Computed values

PET-OMat-S+D3(BJ) (machine-learned potential) predicts that Pb2AlTaO6 [P4/mmm] (+1.5% shear strain between [001] and [110]) has a strain energy of 0.952 meV atom⁻¹ and a σ_shear of 1.638 GPa.
DFT (PBEsol) gives collapsed tetragonal CaFe2As2 [I4/mmm] (-0.8% biaxial strain in the (110) plane) a strain perpendicular to the (110) plane of 0.433 %.
DFT (PBE) predicts that In4AlP5 [#160] (biaxially strained by -1% in the (0001) plane) has a strain perpendicular to the (0001) plane of 0.561 %.
PET-OMAD-S (machine-learned potential) gives GaAl2N3 [#156] an E_form of -1.18 eV per atom.
RPBE predicts that an isolated sheet of NbMoTe4 has a work function φ of 4.92 eV.
r2SCAN+rVV10 gives InGa3AlP5 [#160] an electron band mass of 0.16 m_0.
r2SCAN0 gives YScAlN3 [#156] a calculated E_g (direct) of 3.621 eV.
DFT-LDA gives TaWP2Cl2 [#187] (remark: doubtful: the k-mesh, or the interpolation on it, may be too coarse) an average DOS within approximately ±0.2 eV of the Fermi level of 0.534 states/eV per atom.
DFT (PBEsol) gives TiO2-II (-0.8% uniaxial deformation along [001]) a softest optical mode frequency at q = 0 (negative if unstable) of 148.8 1/cm, a relative permittivity ε_r (electronic contribution, averaged over directions) of 7.479 and a zero-frequency electronic refractive index (directional average) of 2.735. Measurements on unstrained TiO2 (anatase, I41/amd) find a refractive index of 2.5612 (at 589.3 nm). Measurements on unstrained TiO2 (rutile, P42/mnm) find an electronic permittivity of 7.37 (weighted mean over directions).
HSE06@PBE gives CdZnTe2 [#160] (biaxially strained by -2.4% in the (0001) plane) a calculated E_g (direct) of 1.337 eV.
PBE+D3(BJ) predicts that HfTiSSe3 [P3m1] (+1.5% uniaxial strain along [11-20], other dimensions held) has a strain energy of 1.677 meV atom⁻¹ and a longitudinal stress in uniaxial tension (+) or compression (−) of 1.792 GPa.
PET-OMat-S (machine-learned potential) predicts that TiSiC2 [#186] (remark: without LO-TO splitting) has a maximum zone-center phonon frequency (no LO-TO splitting) of 780 1/cm.
r2SCAN+rVV10 gives PbSn4Te5 [#139] (remark: doubtful: it includes the strain energy of another functional's geometry) an E_form of -0.32 eV per atom.
HSE06@PBE predicts that Li4GeCS6 [#8] has a calculated E_g (direct) of 2.258 eV.
DFT-LDA predicts that Sn [Pm-3m] has a V/N of 27.4 Å3/atom. When Sn (I41/amd) is measured, the volume is 27.06 Å³/atom (298 K, diffraction).
GW (G0W0@PBEsol) predicts that SrCa2F6 [#139] (+3% uniaxial deformation along [100]) has a calculated E_g (direct) of 10.47 eV.
PET-OMAD-S (machine-learned potential) predicts that Ti3Mo3C4Si2 [#156] (biaxially strained by +0.8% in the (0001) plane) has a strain energy of 1.242 meV atom⁻¹ and an average in-plane stress (tensile positive) of 2.086 GPa.
PBE0@PBE gives SnGeO2 [#8] a calculated E_g (direct) of 3.675 eV.
HSE06@PBE gives GeSiO4 [P21212] a calculated band-gap energy of 5.23 eV.
PET-OMat-S+D3(BJ) (machine-learned potential) predicts that AuScCl4 [#12] has a V/N of 26.3 Å3/atom.
DFT (PBE) predicts that Ga2Cu [P-3m1] has a product of resistivity and electron mean free path in the ab plane of 7.112 10⁻¹⁶ Ω m² and a c-axis resistivity scaling figure of merit (ρ_0λ) of 13.52 10⁻¹⁶ Ω m².
r2SCAN meta-GGA gives B1 MgS (under +1.8% shear between [001] and [110]) a relative permittivity ε_r (electronic contribution, averaged over directions) of 4.899 and a zero-frequency electronic refractive index (directional average) of 2.213. In experiments on unstrained MgS (halite type, Fm-3m), the refractive index is 2.272 (at 589 nm). In experiments on unstrained MgS (rock-salt, Fm-3m), the electronic permittivity is 5.11.
MACE-MPA-0 (machine-learned potential) predicts that Na6CSe [#187] has an E_form of 0.10 eV per atom.
DFT (PBE) predicts that Zr2CN [#99] has a V/N of 12.6 Å3/atom.
SCAN gives Bi3FeAl2O9 [#123] (remark: doubtful) a maximum atom-resolved spin moment of 3.961 μB.
DFT (PBE) predicts that α-quartz BeF2 [#152] (remark: doubtful) has a direction-averaged hole mass m_h (harmonic mean) of 6.444 m_0.
WC predicts that orthorhombic CaTiO3 [#62] (+0.5% uniaxial deformation along [001]) has a V/N of 11.1 Å3/atom. As measured, unstrained CaTiO3 (Pnma) has a volume of 11.17 Å³/atom (298 K, diffraction).
DFT (PBE) gives NdAuAl4Ge2 [#166] (biaxially strained by -1% in the (10-10) plane) a V/N of 20.6 Å3/atom.
DFT (PBEsol) gives TaNb2VO10 [#6] (pressure: 12 GPa) a V/N of 12.6 Å3/atom.
MACE-MPA-0 (machine-learned potential) predicts that SrHfCO [#156] has a bulk modulus of 103 GPa.
MACE-MPA-0 (machine-learned potential) predicts that Ti3MoAl8 [Imm2] (remark: without LO-TO splitting) has a maximum zone-center phonon frequency (no LO-TO splitting) of 352 1/cm.
PET-OMat-S (machine-learned potential) gives GeSi7C8 [#156] a V/N of 10.7 Å3/atom.